Q: What does PBE+U give for CuPdFeF6 (#102)?
A: The cell volume per atom is 13.2 Å³ per atom.

As measured, La3V2N6 (I4/mmm) has a volume of 14.01 Å³/atom (diffraction).
Task: estimate the PET-OMat-S (machine-learned potential) result for La3V2N6 (#139).
Answer: cell volume per atom 13.9 Å³ per atom

Q: What does MACE-MPA-0 (machine-learned potential) give for La2Fe17 (#166) (-1% equibiaxial strain in (0001))?
A: The cell volume per atom is 14.1 Å³ per atom.

In the lab, Fe3Si (Fm-3m) shows a volume of 11.24 Å³/atom (diffraction).
Q: What does PBEsol give for triiron silicide (#225) (spin polarisation off)?
A: The cell volume per atom is 10.4 Å³ per atom.